Computed values

compound; space group; case; theory; remark; highest optical phonon frequency at Γ [cm^-1]; experiment
monoclinic molybdenum diarsenide; #12; under biaxial strain of -1.6% in the (001) plane; r²SCAN; without LO-TO splitting; 318; -
trigonal ordered Sc0.25Ga0.25Al0.5N; #156; +0.5% uniaxial strain parallel to [0001]; GGA-PBEsol; without LO-TO splitting; 756; -
BaPt2Sn2; I4/mmm; -; GGA-PBEsol; without LO-TO splitting; 177; -
monoclinic ordered SnPtS3.5Te0.5; #8; -; GGA-PBEsol; without LO-TO splitting; 333; -
tetragonal WPdNi2Ge2; #99; -; SevenNet-0 (machine-learned potential); without LO-TO splitting; 242; -
orthorhombic CaZn2AlSi; #44; -; GGA-PBEsol; without LO-TO splitting; 372; -
rhombohedral Pb4SnSe2Te3; #160; biaxially strained by -4.5% in the (0001) plane, cell otherwise fixed; MACE-MPA-0 (machine-learned potential); without LO-TO splitting; 164; -
hexagonal Mo3Rh2Co; #187; pressure: 2 GPa; GGA-PBEsol; without LO-TO splitting; 246; -
trigonal B2NP; #156; -; HSE; without LO-TO splitting; 1012; -
orthorhombic ordered Sc0.25Ga0.5Al0.25N; #38; -; GGA-PBEsol; without LO-TO splitting; 698; -
rock-salt SrO; Fm-3m; -0.8% uniaxial strain along [111]; r2SCAN+D4; without LO-TO splitting; 220; unstrained SrO (Fm-3m): highest zone-centre phonon = 224 cm⁻¹
monoclinic ordered CsCuTe0.75Se0.25; #8; -4.5% uniaxial strain parallel to [100]; r²SCAN; without LO-TO splitting; 303; -
orthorhombic CdBeSSe; #31; under biaxial strain of +1.6% in the (001) plane; r²SCAN; without LO-TO splitting; 545; -
cubic Sc6TaSbO2; #225; -; r²SCAN; without LO-TO splitting; 429; -
orthorhombic Cd3S2Se; #71; pressure: 1 GPa; CHGNet 0.3.0 (machine-learned potential); without LO-TO splitting; 182; -
cubic Ba2CrSbO6; #225; under biaxial strain of -0.75% in the (111) plane; PBE0; without LO-TO splitting; 778; -
monoclinic AgHgAlTe3; #8; -; HSE; without LO-TO splitting; 327; -
cubic CaLaCdCu; #216; -; GGA-PBEsol; without LO-TO splitting; 170; -
rhombohedral ordered GaP0.8Sb0.2; #160; pressure: 4.5 GPa; PET-MAD-S 1.6 (machine-learned potential); without LO-TO splitting; 408; -
hexagonal boron iodide; #176; pressure: 8 GPa; LDA; without LO-TO splitting; 730; -
hexagonal RbCdP; #194; -; vdW-DF3-opt1; without LO-TO splitting; 269; -
tetragonal niobium arsenide; #109; +3.6% [100]/[001] shear strain; GGA-PBEsol; without LO-TO splitting; 279; unstrained NbAs (non-centrosymmetric body-centred tetragonal (NbAs type), I41md): highest zone-centre phonon = 268.2 cm⁻¹ (single crystal, 300 K, polarized micro-Raman)
orthorhombic Rh2CdCu3; #65; same cell size and shape as Rh2CdZn3; r²SCAN; without LO-TO splitting; 203; -
tetragonal Pt2AgCu3; #123; -; EAM (force field); "doubtful: it relaxed to a cell whose proportions differ from the given one's by over 8%; without LO-TO splitting"; 233; -
YZrLi2; Fm-3m; -; HISS; without LO-TO splitting; 374; -
tetragonal Al3P2Bi; #115; -; r²SCAN; without LO-TO splitting; 437; -
tetragonal Ag2ZnPbS4; #82; under biaxial strain of -0.5% in the (001) plane; GGA-PBEsol; without LO-TO splitting; 295; -
orthorhombic CuBiS2; #62; -; GGA-PBEsol; without LO-TO splitting; 324; -
pyrite-type magnesium peroxide; -; under biaxial strain of -3% in the (001) plane; SevenNet-0 (machine-learned potential); without LO-TO splitting; 735; -
rhombohedral ordered Cd0.4Zn0.6S0.6Te0.4; #160; -; GGA-PBEsol; without LO-TO splitting; 322; -
tetragonal ordered Mg0.5Hg0.5Te; #115; under biaxial strain of +0.5% in the (001) plane; BLYP; without LO-TO splitting; 238; -
BaSrCrTaO6; F-43m; at 6 GPa; HSE12; "not the ground state; without LO-TO splitting"; 897; -